Calculated properties

[PBEsol] Sc3BN4 (C2/m): calculated direct band gap = 0.925 eV
[LAK] epsilon-FeSi (P213), -0.5% biaxial strain in the (111) plane: calculated band gap = 0.59 eV; vs observed: unstrained FeSi (P213): band gap 0.06 eV (electrical transport)
[r2SCAN+rVV10] MoTeSe (P3m1): mean Fermi speed = 2.992 10⁵ m/s
[PBE+D3] In2AlN2Sb (Imm2): formation energy per atom = -0.04 eV atom⁻¹
[PBEsol] Pb4SSe2Te (Pmm2), at 4.5 GPa: calculated band gap = 0.00 eV
[PBEsol] AgAu6Mg5 (P3m1), constrained to the AgAu6In5 lattice: density of electronic states g(E) within roughly 0.4 eV on either side of the Fermi level = 0.331 states/eV per atom
[PBE] Al4PAs2Sb (Pm): directional harmonic mean hole mass ⟨1/m_h*⟩⁻¹ = 0.369 mₑ, polycrystalline shear modulus in the Voigt-Reuss-Hill approximation = 37.98 GPa, Hill-averaged Young's modulus = 95.34 GPa, ν_VRH = 0.255, H_V (empirical estimate) = 5.734 GPa
[HSE06@PBE] Ba3SrMo4O16 (P1): calculated direct band gap = 5.832 eV
[r2SCAN] Fe6Co6PtNi (P4mm), -0.5% biaxial strain in the (100) plane: density of electronic states g(E) within roughly 0.4 eV on either side of the Fermi level = 0.542 states/eV per atom, degree of spin polarisation around E_F = -51.45 %, maximum local spin moment = 3.113 μ_B
[LDA] rock-salt YN: cell volume per atom = 14.0 Å^3/atom; vs observed: volume 14.65 Å³/atom (diffraction)
[r2SCAN+rVV10] cubic RuO4, pressure: 2 GPa: cell volume per atom = 13.1 Å^3/atom
[PBE+D3] ordered AlAs0.5P0.5 (P3m1), +3% biaxial (10-10) strain at constant perpendicular cell length: calculated direct band gap = 1.637 eV
[MACE-MPA-0 (machine-learned potential)] Sr2InTaO6 (Fm-3m): cell volume per atom = 14.1 Å^3/atom; vs observed: volume 13.84 Å³/atom (diffraction)
[PBE+D3(BJ)] tetradymite-type Sb2SeTe2 (R-3m), +1.6% biaxial (0001) strain at constant perpendicular cell length (remark: without LO-TO splitting): ω_max(Γ) = 174 cm-1; vs observed: unstrained Sb2SeTe2 (rhombohedral tetradymite-type, R-3m): highest zone-centre phonon 168 cm⁻¹ (300 K, polarised micro-Raman)
[PET-MAD-S 1.6+D3(BJ) (machine-learned potential)] ordered Ge0.5Si0.5O2 (Cmmm), +2% (100) biaxial strain: elastic strain energy = 14.32 meV/atom, half-trace of the in-plane stress tensor (compression negative) = 12.97 GPa
[r2SCAN+D3(BJ)-ATM] Ta2W2SSe7 (P3m1) (remark: doubtful: it includes the strain energy of another functional's geometry): formation energy per atom = -0.79 eV atom⁻¹